HSE predicts that triclinic CaLaFeWO6 (P1, #1) has a sizes of the largest moments within atomic spheres (Fe) of 3.42 μB and a sizes of the largest moments within atomic spheres (W) of 0.39 μB.

HSE predicts that orthorhombic Sr2TbCu2GaO7 (Ima2, #46) (remark: 4f moments left out) has a sizes of the largest moments within atomic spheres (Cu) of 0.68 μB.

HSE gives tetragonal Ca3FeAlHf2SiO12 (I-42d, #122) a sizes of the largest moments within atomic spheres (Fe) of 3.82 μB and a sizes of the largest moments within atomic spheres (O) of 0.15 μB.

HSE predicts that AlNb4Te8 (R3m) has a sizes of the largest moments within atomic spheres (Nb) of 0.67 μB.

HSE gives Ca2Al3Si3O13 (P21/m) a sizes of the largest moments within atomic spheres (O) of 0.70 μB.

HSE gives cubic K4U3NbO12 (Im-3m, #229) a sizes of the largest moments within atomic spheres (U) of 0.88 μB.

HSE predicts that ε-iron sesquioxide has a sizes of the largest moments within atomic spheres (Fe) of 3.95 μB and a sizes of the largest moments within atomic spheres (O) of 0.19 μB. As measured, Fe2O3 (Pna21) has an ordered moment of 3.7 μB (nanostructure, for Fe, neutron powder diffraction at 200 K).

HSE predicts that InCrO3 (Pnma) has a sizes of the largest moments within atomic spheres (Cr) of 2.44 μB. When it is measured, the ordered moment is 2.5 μB (for Cr, 1.5 K, neutron powder diffraction).

HSE gives rhombohedral Ce4MoO10 (R-3m, #166) a sizes of the largest moments within atomic spheres (Mo) of 1.21 μB.

HSE gives monoclinic FeSb3(PO4)4 (Pm, #6) a sizes of the largest moments within atomic spheres (Fe) of 3.95 μB and a sizes of the largest moments within atomic spheres (O) of 0.12 μB.

HSE gives monoclinic CuIn2F8 (C2/m, #12) a sizes of the largest moments within atomic spheres (Cu) of 0.83 μB.

HSE gives orthorhombic Cs5CrCl8 (Cmmm, #65) a sizes of the largest moments within atomic spheres (Cr) of 2.79 μB.

HSE predicts that tetragonal KBa4F10 (I4/m, #87) has a sizes of the largest moments within atomic spheres (F) of 0.13 μB.

HSE gives monoclinic V3O5F (P2/m, #10) a sizes of the largest moments within atomic spheres (V) of 1.46 μB.

HSE gives YBi2O4Se (P4/mmm) a sizes of the largest moments within atomic spheres (Se) of 0.75 μB.

HSE gives monoclinic Ag3Ni(PO4)2 (C2/m, #12) a sizes of the largest moments within atomic spheres (Ni) of 1.75 μB, a sizes of the largest moments within atomic spheres (Ag) of 0.40 μB and a sizes of the largest moments within atomic spheres (O) of 0.11 μB.

HSE predicts that CaNi7O12 (Im-3) has a sizes of the largest moments within atomic spheres (Ni) of 1.00 μB and a sizes of the largest moments within atomic spheres (O) of 0.11 μB.

HSE gives trigonal MgCdMnF6 (P-31c, #163) a sizes of the largest moments within atomic spheres (Mn) of 4.32 μB.

HSE predicts that monoclinic Ca2CrNbO6 (P21/c, #14) has a sizes of the largest moments within atomic spheres (Cr) of 2.43 μB.

HSE predicts that Mn4FeO8 (C2/m) has a sizes of the largest moments within atomic spheres (Mn) of 4.20 μB, a sizes of the largest moments within atomic spheres (Fe) of 3.99 μB and a sizes of the largest moments within atomic spheres (O) of 0.13 μB.

HSE gives triclinic vanadyl molybdate (P-1, #2) a sizes of the largest moments within atomic spheres (V) of 1.08 μB and a sizes of the largest moments within atomic spheres (O) of 0.26 μB. When VMoO5 (P4/n) is measured, the ordered moment is 0.41 μB (for V, 2 K, neutron powder diffraction).

HSE gives trigonal K3CaNi2F9 (P-3m1, #164) a sizes of the largest moments within atomic spheres (Ni) of 1.75 μB.

HSE predicts that monoclinic Ba2NiMnClF7 (P21/m, #11) has a sizes of the largest moments within atomic spheres (Mn) of 4.19 μB and a sizes of the largest moments within atomic spheres (Ni) of 1.73 μB.

HSE predicts that AcCuIO6 (C2) has a sizes of the largest moments within atomic spheres (Cu) of 0.77 μB.